[LDA] S3Ta4Te5, 2D sheet (remark: doubtful: it includes the strain energy of another functional's geometry): mixing energy relative to isostructural TaS2 and TaTe2 sheets = -25.51 meV per atom
[PBE] trigonal AgCuI2 (11-20) surface (No. 156), 6.5 Å thick film: electron affinity (EA) = 3.20 eV
[PBE] monoclinic AlGaSe3 (010) surface (No. 9), 10.3 Å thick film: specific surface energy = 0.34 J/m^2
[PBEsol] Al2SeS, neutral Al vacancy (next to 1 Al and 3 S) in a sheet, 36-atom cell: net magnetic moment of the simulation cell (spin only) = 1 μ_B, maximum site-projected spin moment = 0.047 μ_B
[PBEsol] diamond cubic tin (001) surface, d_slab = 10.0 Å, hydrogen termination (remark: doubtful: it includes the strain energy of another functional's geometry): surface formation energy with respect to the bulk and H2 molecules = 0.595 J/m^2
[rev-vdW-DF2] hexagonal NbSe2Te2W (No. 187): elastic stiffness constant C44 = 16.69 GPa, ν (Hill average) = 0.223
[PBE0@PBE] monoclinic S5Sb4Se (No. 8), 2D sheet, number of layers: 1: calculated band-gap energy = 1.75 eV
[optB88-vdW] hexagonal Ge3LaNb (No. 194) (remark: doubtful: it includes the strain energy of another functional's geometry): formation enthalpy = -0.61 eV per atom
[PBEsol] tetragonal C2Lu6SnZn (No. 123): density of states N(E) averaged over approximately EF ± 0.4 eV = 0.407 states/eV per atom
[PBEsol] tetragonal GeSiW (No. 107), neutral vacancy on the Ge sublattice (VGe), relative to the pure elements, supercell of 27 atoms: formation enthalpy = 2.15 eV
[PBEsol] monoclinic AlAs3In2 (No. 8): lattice parameter a = 7.276 angstrom, b = 12.62 angstrom, cell length c = 4.202 angstrom
[LDA] tetragonal indium (In) (No. 139), (110)-oriented surface, 19.5 Å thick film: E_vac − EF = 4.23 eV; vs measured: In (tetragonal, I4/mmm): work function 4.12 eV
[BKS (force field)] orthorhombic silica (SiO2) (No. 33) (remark: doubtful): V/N = 14.9 A^3/atom; vs measured: SiO2 (P3221): volume 12.55 Å³/atom (diffraction)
[WC] BaH2 (Pnma), (100) surface, 13.3 Å film: valence band maximum below the vacuum level = 4.72 eV
[PBE] MoS4Te4W3, 2D sheet: formation enthalpy = -0.42 eV per atom
[PBEsol] PbSSeSn, 2D sheet: mean NN distance = 2.676 angstrom, thickness t measured between outermost atomic centres = 2.816 angstrom, lattice parameter a = 5.977 angstrom, b = 5.977 angstrom, average bond length from Sn to its 3 closest atoms = 2.743 angstrom, average bond length from Pb to its 3 closest atoms = 2.870 angstrom
[PBE] cubic Al16Ir7Ti6 (No. 225): lattice parameter a = 12.15 angstrom
[PBE+D3(BJ)] monoclinic Ga2SeTe (No. 8): average layer spacing d_avg = 5.001 angstrom
[PBEsol] tetragonal InN2Sc (001) surface (No. 141), 4.5 Å thick film: specific surface energy = 1.09 J/m^2
[PET-MAD-S 1.6 (machine-learned potential)] Ta2ZnS4 (P-3m1), sheet, 1 layer (remark: doubtful: it includes the strain energy of another functional's geometry): formation enthalpy = -1.02 eV per atom
[PBE+D3(BJ)] orthorhombic tin monoxide (SnO) (No. 31), 2D sheet, number of layers: 2: hole effective mass mh* harmonically averaged over directions = 2.994 mₑ
[PW91] trigonal MgO2Zn (11-20) surface (No. 156), 4.9 Å thick film: electron affinity (EA) = 3.36 eV
[PBEsol] InAlO3 (R3c): bulk modulus = 181 GPa
[LDA] rock-salt lead telluride (001) surface, 6.4 Å thick film: valence band maximum below the vacuum level = 4.70 eV; vs measured: PbTe (Fm-3m): ionisation energy 5 eV (photoemission threshold)
[r2SCAN] MnWO4 (P2/c), (001) surface, 10.0 Å film: electron affinity (EA) = 4.15 eV
[PBEsol] AuBe5-type Cu5Zr, neutral N at an interstitial site (N_i), supercell of 24 atoms: density of states N(E) averaged over approximately EF ± 0.4 eV = 0.411 states/eV per atom
[WC] zinc-blende ZnS (F-43m), (110) surface, 5.7 Å film: electron affinity (EA) = 3.60 eV; vs measured: electron affinity 3.8 eV ((110) face, photoemission ionisation energy minus band gap)
[PBEsol] rhombohedral AsBiSiZn (11-20) surface (No. 160), 4.2 Å thick film: specific surface energy = 0.50 J/m^2
[PBE+D3(BJ)] orthorhombic arsenic, 2D sheet, number of layers: 4: mean NN distance = 2.487 angstrom, thickness t measured between outermost atomic centres = 18.69 angstrom, average layer spacing d_avg = 5.418 angstrom
[LDA] 3R-MoSSe (R3m), sheet, 1 layer: calculated band-gap energy = 1.75 eV; vs measured: MoSSe (P3m1): optical gap 1.78 eV (film, 1 layer, 0 K, photoluminescence of the neutral exciton)
[PET-OMat-S (machine-learned potential)] orthorhombic C6Cr2NbTa3 (No. 25): V/N = 10.7 A^3/atom
[RPBE] orthorhombic HfNTi (No. 65) (remark: doubtful: it includes the strain energy of another functional's geometry): formation enthalpy = -1.13 eV per atom